crystal; space group; theory; remark; result; expt.
ordered Sn₀.₁Ge₀.₁Si₀.₈C; P1; r2SCAN meta-GGA; doubtful: it includes the strain energy of another functional's geometry; formation enthalpy -0.15 eV per atom; -
ordered NiGe₀.₅Si₀.₅; Pmn2₁; SevenNet-0 (machine-learned potential); -; mean atomic volume 12.9 Å^3/atom; -
YFe3; R-3m; SevenNet-0 (machine-learned potential); -; mean atomic volume 15.3 Å^3/atom; -
aluminum nitride (AlN); Fm3̄m; r²SCAN+D3(BJ); -; mean atomic volume 8.1 Å^3/atom; AlN (P63mc): volume = 10.43 Å³/atom (diffraction)